When C (Fd-3m) is calculated with GW (G0W0 from PBE), the calculated smallest direct gap is 7.354 eV. When it is measured, the smallest direct gap is 7.3 eV (diamond, 298 K).
When ordered Sn$_{0.5}$Ge$_{0.5}$Te (R-3m) (under biaxial strain of -0.8% in the (0001) plane) is calculated with r2SCAN meta-GGA (remark: doubtful: the gap is so narrow that the bands may be crossed or inverted), the calculated smallest direct gap is 0.192 eV.
We ran revPBE on ordered Ba$_{0.5}$Sr$_{0.5}$HfO$_{3}$ (P4/mmm) and found that its calculated smallest direct gap is 3.978 eV.
When Sn$_{3}$PtSe$_{8}$ (P-1) (at the lattice parameters of Sn$_{3}$PtS$_{8}$) is calculated with HSE06 hybrid DFT, the calculated smallest direct gap is 0.946 eV.
We ran PBE0@PBE on α-cristobalite silicon dioxide (P4$_{3}$2$_{1}$2) and found that its calculated smallest direct gap is 8.173 eV. In experiments on SiO2 (P42/mnm), the optical gap is 8.75 eV (single crystal, 290 K, optical absorption threshold).
When ordered Mg$_{0.5}$Zn$_{0.5}$O (R-3m) (under biaxial strain of +1% in the (0001) plane) is calculated with RPBE, the calculated smallest direct gap is 2.091 eV. Measurements on Mg0.5Zn0.5O (alloy, P63mc) find a band gap of 4.5 eV (film).
When Sr$_{2}$PbSnO$_{6}$ (Fm-3m) is calculated with r2SCAN meta-GGA (remark: doubtful), the calculated smallest direct gap is 0.461 eV.
We ran DFT (PBE) on Ba$_{2}$TiPbO$_{6}$ (P4/mmm) (at 2.5 GPa) (remark: doubtful: the gap is so narrow that the bands may be crossed or inverted) and found that its calculated smallest direct gap is 0.314 eV.
When gallium(III) nitride (GaN) is calculated with DFT-LDA, the calculated smallest direct gap is 2.119 eV. When it is measured, the band gap is 3.4 eV (wurtzite, at Γ).
When ScGa4AlN6 (Cm) is calculated with DFT (PBEsol), the calculated smallest direct gap is 2.522 eV.
When ordered Hf$_{0.5}$Zr$_{0.5}$O$_{2}$ (P2$_{1}$/m) is calculated with WC, the calculated smallest direct gap is 4.230 eV.
We ran HSE06 hybrid DFT on Al2AsSb (P-4m2) and found that its calculated smallest direct gap is 1.437 eV.
When CdHgPCl (Pmm2) (under biaxial strain of +2.4% in the (010) plane) is calculated with HSE06@PBE, the calculated smallest direct gap is 1.843 eV.
When ordered Ca$_{0.5}$Sr$_{0.5}$TiO$_{3}$ (Amm2) (under biaxial strain of -2% in the (001) plane) is calculated with PBE0, the calculated smallest direct gap is 4.828 eV.
We ran rev-vdW-DF2 on lead(II) bromide (PbBr$_{2}$) (Pnma) and found that its calculated smallest direct gap is 2.482 eV.
We ran GLLB-SC on an atomically thin sheet of MoW$_{2}$Te$_{6}$ and found that its calculated smallest direct gap is 1.643 eV.
We ran LDA (VWN) on 3R-WS2 (R3m) and found that its calculated smallest direct gap is 1.902 eV. When it is measured, the smallest direct gap is 2.06 eV (3R, 77 K, A exciton transition energy, exciton binding not added).
We ran rev-vdW-DF2 on titanium(IV) chloride (TiCl$_{4}$) (P2/c) and found that its calculated smallest direct gap is 2.356 eV.
When SnSi$_{5}$C$_{6}$ (P3m1) (under biaxial strain of -1.2% in the (0001) plane) is calculated with HSE06@PBE, the calculated smallest direct gap is 3.369 eV.
We ran HSE06@PBE on AlBN$_{2}$ (P3m1) (under biaxial strain of -1.6% in the (0001) plane) and found that its calculated smallest direct gap is 6.626 eV.
When LaYCr$_{2}$O$_{6}$ (R3) is calculated with HSE03, the calculated smallest direct gap is 4.163 eV and the largest spin moment on one atom is 2.807 μB.
We ran HSE06 hybrid DFT on SiC (P3m1) and found that its calculated smallest direct gap is 3.925 eV. As measured, SiC (3C, F-43m) has a smallest direct gap of 6.0 eV (298 K).
We ran DFT (PBE) on GaAlSe$_{3}$ (C2/m) (under biaxial strain of -1% in the (001) plane) and found that its calculated smallest direct gap is 0.233 eV.
When SrPbF$_{4}$ (P4/nmm) is calculated with HSE06@PBE, the calculated smallest direct gap is 5.257 eV.
When ordered Sc$_{0.5}$Ga$_{0.5}$N (P-3m1) is calculated with DFT-LDA, the calculated smallest direct gap is 0.851 eV.
When tetragonal perovskite SnTiO$_{3}$ is calculated with WC, the calculated smallest direct gap is 2.092 eV.
When ordered MoS$_{1.5}$Se$_{0.5}$ (P-3m1) is calculated with HSE06@PBE, the calculated smallest direct gap is 2.064 eV.
We ran HSE06 hybrid DFT on an atomically thin sheet of ScAsSe$_{2}$Te and found that its calculated smallest direct gap is 1.710 eV.
When MgCd$_{2}$S$_{3}$ (P6$_{3}$mc) (under biaxial strain of +1% in the (10-10) plane) is calculated with DFT (PBE), the calculated smallest direct gap is 1.515 eV.
When Cs3LuCl3Br3 (R3m) (at 1 GPa) is calculated with HSE06@PBE, the calculated smallest direct gap is 5.689 eV.
We ran DFT (PBE) on ordered Ga$_{0.5}$Al$_{0.5}$Sb (Cm) and found that its calculated smallest direct gap is 0.436 eV.
We ran DFT (PBE) on ordered CdSe$_{0.8}$Te$_{0.2}$ (I-4m2) (at the lattice parameters of Hg$_{5}$Se$_{4}$Te) and found that its calculated smallest direct gap is 0.422 eV. When CdSe0.8Te0.2 (alloy, P63mc) is measured, the band gap is 1.56 eV (film, optical absorption).